Computed values

MACE-MPA-0 (machine-learned potential) predicts that rhombohedral Ga<sub>5</sub>N<sub>2</sub>As<sub>3</sub> in R3m (pressure: 6 GPa) has a cell volume per atom of 17.4 Å³ per atom.
r2SCAN+D3(BJ) gives HfZr2S2Se4 in P3m1 (+0.75% biaxial strain in the (0001) plane) a cell volume per atom of 24.8 Å³ per atom.
HISS predicts that tetragonal Ag<sub>4</sub>Au<sub>4</sub>Ge in I4/mmm has a cell volume per atom of 17.5 Å³ per atom.
PET-OMat-S (machine-learned potential) predicts that Hf4TaNbC6 in C2/m has a cell volume per atom of 12.1 Å³ per atom.
rVV10 predicts that AsF3 in Pna21 (at 3 GPa) has a cell volume per atom of 13.4 Å³ per atom.
r2SCAN meta-GGA predicts that orthorhombic BaSr<sub>5</sub>Si<sub>2</sub>O<sub>10</sub> in Fmm2 (-3.6% isotropic strain within the (001) plane) has a cell volume per atom of 14.2 Å³ per atom.
When Fe3Ge (P63/mmc) is measured, the volume is 12.21 Å³/atom (diffraction). r2SCAN meta-GGA gives Fe3Ge in Pm-3m a cell volume per atom of 12.3 Å³ per atom.
MS-B86bl gives tetragonal SrIr<sub>2</sub>In<sub>2</sub> in I4/mmm a cell volume per atom of 22.5 Å³ per atom.
MACE-MPA-0 (machine-learned potential) gives trigonal YHgO<sub>6</sub>I in P312 a cell volume per atom of 14.2 Å³ per atom.
MS1 gives monoclinic Al<sub>3</sub>GaS<sub>4</sub>Te<sub>2</sub> in Cm a cell volume per atom of 26.3 Å³ per atom.
r2SCAN0+SOC gives tetragonal Mg<sub>2</sub>PbGeAs<sub>4</sub> in I-4 a cell volume per atom of 26.3 Å³ per atom.
DFT (PBEsol) gives tetragonal Zr<sub>2</sub>CuAs<sub>4</sub> in P-4m2 a cell volume per atom of 18.0 Å³ per atom.
DFT (PBEsol) predicts that cubic Be<sub>5</sub>Zn in F-43m has a cell volume per atom of 8.9 Å³ per atom.
DFT (PBEsol) predicts that tetragonal Ti<sub>5</sub>W in P4/mmm has a cell volume per atom of 16.4 Å³ per atom.
GFN1-xTB (tight binding) gives orthorhombic InAl<sub>3</sub>P<sub>3</sub>As in Pmm2 (+0.75% isotropic strain within the (001) plane) a cell volume per atom of 22.7 Å³ per atom.
PET-OMAD-S (machine-learned potential) predicts that tetragonal Mg<sub>2</sub>CdZnTe<sub>4</sub> in P-4m2 (+3% isotropic strain within the (110) plane) has a cell volume per atom of 32.7 Å³ per atom.
r2SCAN+SOC gives tetragonal ZrNbRu<sub>2</sub> in P4/mmm a cell volume per atom of 16.5 Å³ per atom.
r2SCAN+SOC gives tetragonal MoRh<sub>2</sub>Zn in P4/mmm a cell volume per atom of 13.9 Å³ per atom.
r2SCAN meta-GGA gives orthorhombic ZrTiSi<sub>2</sub> in Pmn2<sub>1</sub> a cell volume per atom of 16.2 Å³ per atom.
HSE06 hybrid DFT gives MgHfIrIn in F-43m a cell volume per atom of 17.6 Å³ per atom.
r2SCAN meta-GGA predicts that tetragonal Al<sub>2</sub>CS in I-42d has a cell volume per atom of 15.2 Å³ per atom.
PET-OMat-S (machine-learned potential) predicts that rhombohedral RhPd in R-3m has a cell volume per atom of 14.6 Å³ per atom.
r2SCAN meta-GGA predicts that tetragonal Ti<sub>4</sub>AuIn<sub>3</sub> in P4/mmm has a cell volume per atom of 18.4 Å³ per atom.
AM05 gives cubic Na<sub>4</sub>AuCl<sub>3</sub> in Pm-3m a cell volume per atom of 24.8 Å³ per atom.
DFT-LDA gives monoclinic Hf<sub>2</sub>Zr<sub>2</sub>S<sub>5</sub>Te<sub>3</sub> in Pm a cell volume per atom of 24.0 Å³ per atom.
DFT (PBEsol) predicts that cubic Sr<sub>3</sub>AsCl<sub>3</sub> in Pm-3m has a cell volume per atom of 31.2 Å³ per atom.
optB88-vdW predicts that cubic NbIrCuAl in F-43m has a cell volume per atom of 15.0 Å³ per atom.
r2SCAN meta-GGA gives orthorhombic TiGaSi in Cmcm (pressure: 12 GPa) a cell volume per atom of 13.8 Å³ per atom.
DFT (PBEsol) predicts that trigonal Ni<sub>2</sub>Cu<sub>3</sub> in P-3m1 has a cell volume per atom of 12.3 Å³ per atom.
SOGGA gives monoclinic SnPbGe<sub>3</sub>Si<sub>3</sub> in Pm a cell volume per atom of 24.5 Å³ per atom.
HSE12s gives hexagonal Ti<sub>2</sub>SnN in P6<sub>3</sub>/mmc a cell volume per atom of 14.2 Å³ per atom.
DFT (PBEsol) predicts that orthorhombic Sr<sub>2</sub>AuGe in Amm2 has a cell volume per atom of 28.7 Å³ per atom.